Computed values

* cubic carbon monoxide [Fm$\bar{3}$m]: optPBE-vdW volume 8.1 Å³ per atom
* rhombohedral magnesium tin nitride [R$\bar{3}$m]: DFT-r2SCAN hole mass (harmonic mean over directions) 0.941 m_e, shear modulus (Hill average) 130.7 GPa, Young's modulus (Hill average) 314.7 GPa, elastic constant C11 412.1 GPa, elastic constant C12 96.79 GPa
* monoclinic Mg$_{2}$CuAu$_{3}$Zn$_{10}$ [Cm]: DFT-PBEsol energy of formation -0.17 eV per atom
* Ti2Mo5Co [Pmmm], +3% uniaxial strain along [100], other dimensions held: DFT-PBEsol net moment 0.11 μB per atom
* orthorhombic Nb$_{3}$GaN [Cmcm]: HSEsol density of states within about 0.2 eV of the Fermi level 0.389 states/eV per atom
* orthorhombic C$_{8}$H$_{10}$ [Pbca], (100) plane strained biaxially by -4.5%: DFT (LDA) (remark: without LO-TO splitting) top optical phonon 3338 cm⁻¹
* rhombohedral Li$_{7}$NbO$_{6}$ [R3]: DFT-PBEsol hole mass (harmonic mean over directions) 1.204 m_e
* trigonal PtAgF$_{6}$ [P$\bar{3}$1c]: DFT-PBEsol volume 13.6 Å³ per atom
* orthorhombic Cs$_{2}$SeS$_{2}$ [Cmc2$_{1}$], under uniaxial strain of -2% in the [001] direction: DFT-PBEsol mean electron mass 0.56 electron masses
* cubic LuNi$_{7}$O$_{12}$ [Im$\bar{3}$]: DFT-PBEsol (remark: doubtful) volume 8.9 Å³ per atom
* monoclinic chromium monosilicide [P2$_{1}$/c], [100] axis strained by -3%, remaining dimensions unchanged: DFT-PBEsol density of states within about 0.2 eV of the Fermi level 0.621 states/eV per atom, energy relative to the unstrained cell 16.14 meV/atom, uniaxial stress, positive in tension -15.36 GPa
* rhombohedral C$_{4}$H$_{6}$N$_{4}$O$_{4}$ [R$\bar{3}$], P = 6 GPa: SCAN+rVV10 volume 7.4 Å³ per atom [experiment: C4H6N4O4 (R-3) at ambient pressure: volume 9.41 Å³/atom (293 K, diffraction)]
* monoclinic ScLaSe$_{3}$ [P2$_{1}$/m]: DFT-PBEsol bulk modulus 51 GPa
* monoclinic ZrTi$_{2}$WC$_{4}$ [C2/m]: SevenNet-l3i5 (machine-learned potential) lowest optical phonon at the zone centre (negative if imaginary) 105.7 cm⁻¹
* AuHg2AlS4 [I-42m], on the lattice of AgHg2AlS4: mTASK computed band gap 0.94 eV
* monoclinic MgCd$_{2}$Te$_{3}$ [Cc]: DFT-r2SCAN energy of formation -0.73 eV per atom
* orthorhombic indium gallium zinc oxide [Imma]: DFT-HSE06 density 6.425 g/cm³, mean distance to the nearest neighbour 2.025 Å, lattice constant a 6.048 Å, lattice constant b 6.199 Å, lattice constant c 8.655 Å, mean distance from the Zn site to its 4 nearest neighbours 2.021 Å [experiment: ZnInGaO4 (amorphous): density 5.9 g/cm³ (film, X-ray reflectivity)]
* orthorhombic YCo [Cmcm], under uniaxial strain of -2% in the [100] direction: DFT-HSE06 computed band gap 0.00 eV
* tetragonal Pd$_{9}$Ni$_{2}$Au [P4/mmm]: AM05+SOC density of states within about 0.4 eV of the Fermi level 1.504 states/eV per atom, largest spin moment on one atom 0.814 μB, largest orbital moment on one atom, in size 0.111 μB
* rhombohedral CaCu$_{2}$In [R$\bar{3}$m]: DFT-HSE06 elastic constant C13 18.58 GPa, elastic constant C33 45.09 GPa, elastic constant C44 18.10 GPa, Poisson's ratio (Hill average) 0.260, longitudinal speed of sound in a polycrystal 3.835 km/s, transverse speed of sound in a polycrystal 2.184 km/s
* rhombohedral GeI$_{3}$ [R$\bar{3}$], P = 4 GPa: HSE06+D3 volume 34.2 Å³ per atom
* trigonal TiVS$_{2}$ [P$\bar{3}$1m]: SCAN computed band gap 0.00 eV
* rhombohedral Hg$_{4}$SrAs$_{2}$ [R$\bar{3}$m]: LAK density of states within about 0.2 eV of the Fermi level 0.340 states/eV per atom
* monoclinic RuAg$_{2}$O$_{2}$F$_{4}$ [C2/m]: BLYP computed smallest direct gap 0.821 eV
* rhombohedral Mn$_{3}$WO$_{6}$ [R$\bar{3}$], under uniaxial strain of -1% in the [11$\bar{2}$0] direction: DFT-PBEsol (remark: not the ground state) volume 11.6 Å³ per atom [experiment: unstrained Mn3WO6 (R-3): volume 11.96 Å³/atom (diffraction)]
* trigonal NbWS$_{2}$Se$_{2}$ [P$\bar{3}$m1]: GFN1-xTB (tight binding) (remark: doubtful: it relaxed to a cell whose proportions differ from the given one's by over 8%) density of states within about 0.4 eV of the Fermi level 0.637 states/eV per atom
* orthorhombic TiAu$_{6}$Al$_{6}$ [Immm]: vdW-DF-cx density of states within about 0.4 eV of the Fermi level 0.396 states/eV per atom
* orthorhombic ZnNi$_{5}$ [Cmmm]: optB86b-vdW computed band gap 0.00 eV
* tetragonal TaPt$_{2}$Ni [I$\bar{4}$m2]: rev-vdW-DF2 volume 14.6 Å³ per atom
* full-Heusler HfNi$_{2}$Sn [Fm$\bar{3}$m]: CHGNet 0.3.0 (machine-learned potential) shear modulus (Hill average) 9.34 GPa, Young's modulus (Hill average) 27.42 GPa, elastic constant C11 147.5 GPa, elastic constant C12 139.1 GPa, elastic constant C44 15.86 GPa, Poisson's ratio (Hill average) 0.468
* orthorhombic ScPtCoCu [Pmmm]: WC computed band gap 0.00 eV
* orthorhombic FeCo$_{3}$Ni$_{4}$ [Immm]: DFT-r2SCAN longest distance from Co to its first shell of neighbours 2.518 Å